Simulation summary

CoIn [P6/mmm, hexagonal] was studied in r²SCAN, where its largest atomic moment equals 1.72 μB, its magnetisation equals 0.52 T, its size of the spin polarisation at Fermi level equals 54 % and its lead of parallel spins over the best other order equals 8 meV per magnetic atom.

Within r²SCAN, Ti5VFe4 [P4/mmm] is found to have a largest atomic moment of 1.81 μB, a magnetisation of 0.00 T, a size of the spin polarisation at Fermi level of 0.00 % and a lead of parallel spins over the best other order of -182 meV per magnetic atom.

Within r²SCAN+U, Mn2TiO4 (manganese orthotitanate) [Imma, orthorhombic] is found to have a largest atomic moment of 4.15 μB, a magnetisation of 0.00 T and a lead of parallel spins over the best other order of -43 meV per magnetic atom. In the lab, Mn2TiO4 (spinel, Fd-3m) shows a saturation moment per atom of 0.0643 μB. In the lab, Mn2TiO4 (α, P4122) shows an ordered moment of 4.9 μB (for Mn, Mn I site, neutron diffraction).

monoclinic UFeGe was studied in r²SCAN (remark: the magnetic order is undecided), where its largest atomic moment equals 2.29 μB, its magnetisation equals 0.00 T and its size of the spin polarisation at Fermi level equals 0.00 %.

Within r²SCAN+rVV10, 1T-chromium diselenide is found to have a largest atomic moment of 2.65 μB, a magnetisation of 0.44 T, a size of the spin polarisation at Fermi level of 53 % and a lead of parallel spins over the best other order of 10 meV per magnetic atom.

Within r²SCAN, Heusler Rh2MnGe [Fm-3m, cubic] is found to have a largest atomic moment of 3.87 μB, a magnetisation of 1.06 T, a size of the spin polarisation at Fermi level of 83 % and a lead of parallel spins over the best other order of 144 meV per magnetic atom. Experimentally, Rh2MnGe (Fm-3m) has a saturation moment per atom of 1.155 μB (saturation magnetisation).

Within r²SCAN+U, Hg2Mn3O8 [C2/m, monoclinic] is found to have a largest atomic moment of 2.68 μB, a magnetisation of 0.00 T and a lead of parallel spins over the best other order of -1 meV per magnetic atom.

Within r²SCAN, Zr2Co2Zn [Immm, orthorhombic] is found to have a largest atomic moment of 0.93 μB, a magnetisation of 0.00 T, a size of the spin polarisation at Fermi level of 0.00 % and a lead of parallel spins over the best other order of -7 meV per magnetic atom.

Zr6ReBi2 [P-62m, hexagonal] was studied in r²SCAN (remark: the magnetic order is undecided), where its largest atomic moment equals 0.09 μB, its magnetisation equals 0.03 T and its size of the spin polarisation at Fermi level equals 12 %.

Mo3Mn3B8 [Pmm2, orthorhombic] was studied in r²SCAN (remark: the magnetic order is undecided), where its largest atomic moment equals 2.48 μB, its magnetisation equals 0.00 T, its size of the spin polarisation at Fermi level equals 0.00 % and its lead of parallel spins over the best other order equals -1 meV per magnetic atom.

La2Sc2Si2O [I4/mmm] was studied in GGA-PBEsol, where its largest atomic moment equals 0.13 μB, its magnetisation equals 0.09 T and its size of the spin polarisation at Fermi level equals 9 %.

Co5Al6 [P-3m1] was studied in r²SCAN, where its largest atomic moment equals 0.71 μB, its magnetisation equals 0.00 T, its size of the spin polarisation at Fermi level equals 0.00 % and its lead of parallel spins over the best other order equals -6 meV per magnetic atom.

Within r²SCAN, NdFeCoSi2 [I-4m2, tetragonal] (remark: 4f moments left out) is found to have a largest atomic moment of 1.21 μB, a magnetisation of 0.04 T, a size of the spin polarisation at Fermi level of 18 % and a lead of parallel spins over the best other order of -98 meV per magnetic atom.

FeCo4Ni7 [P4/mmm, tetragonal] was studied in r²SCAN, where its largest atomic moment equals 3.13 μB, its magnetisation equals 1.41 T, its size of the spin polarisation at Fermi level equals 61 % and its lead of parallel spins over the best other order equals 40 meV per magnetic atom.

Within r²SCAN+rVV10, CuNiS2 [Cmc21] is found to have a largest atomic moment of 0.42 μB, a magnetisation of 0.00 T, a size of the spin polarisation at Fermi level of 0.00 % and a lead of parallel spins over the best other order of -10 meV per magnetic atom.

Co3V2O8 [Cmce] was studied in r²SCAN+U, where its largest atomic moment equals 2.59 μB, its magnetisation equals 0.73 T and its lead of parallel spins over the best other order equals 2 meV per magnetic atom.

NiGaW2O8 [Pc, monoclinic] was studied in r²SCAN+U, where its largest atomic moment equals 1.68 μB, its magnetisation equals 0.00 T and its lead of parallel spins over the best other order equals -22 meV per magnetic atom.

Within r²SCAN, MgCr2V2S8 [Imm2, orthorhombic] is found to have a largest atomic moment of 2.65 μB, a magnetisation of 0.00 T and a lead of parallel spins over the best other order of -7 meV per magnetic atom.

Within r²SCAN+U, Fe4(P4O13)(PO4)(P2O7) [P-1, triclinic] (remark: the magnetic order is undecided) is found to have a largest atomic moment of 4.03 μB, a magnetisation of 0.13 T and a lead of parallel spins over the best other order of -14 meV per magnetic atom.

Cu3FeS4 [I-42m, tetragonal] was studied in r²SCAN, where its largest atomic moment equals 3.27 μB, its magnetisation equals 0.25 T, its size of the spin polarisation at Fermi level equals 79 % and its lead of parallel spins over the best other order equals 112 meV per magnetic atom.

Within r²SCAN+U, allochalcoselite (PbCu6O2(SeO3)2Cl5) is found to have a largest atomic moment of 0.69 μB, a magnetisation of 0.00 T and a lead of parallel spins over the best other order of -16 meV per magnetic atom.

PuSbTe [P4/nmm] was studied in r²SCAN, where its largest atomic moment equals 4.99 μB, its magnetisation equals 0.00 T, its size of the spin polarisation at Fermi level equals 0.00 % and its lead of parallel spins over the best other order equals -23 meV per magnetic atom.

Re3Fe [P6_3/mmc, hexagonal] was studied in r²SCAN, where its largest atomic moment equals 2.27 μB, its magnetisation equals 0.36 T, its size of the spin polarisation at Fermi level equals 59 % and its lead of parallel spins over the best other order equals 54 meV per magnetic atom.

Within r²SCAN, NaBaFe4As4 [Cmmm, orthorhombic] is found to have a largest atomic moment of 2.90 μB, a magnetisation of 0.00 T, a size of the spin polarisation at Fermi level of 0.00 % and a lead of parallel spins over the best other order of -250 meV per magnetic atom.